Calculated properties

crystal, space group, system, theory, volume [Å³/atom], measured
Al5P4Sb, I-4, -3% biaxial strain in the (001) plane, GFN1-xTB (tight binding), 21.2, -
B2 CuPd, Pm-3m, under biaxial strain of -1.5% in the (111) plane, PBEsol, 12.8, unstrained CuPd (Pm-3m): volume 13.34 Å³/atom (diffraction)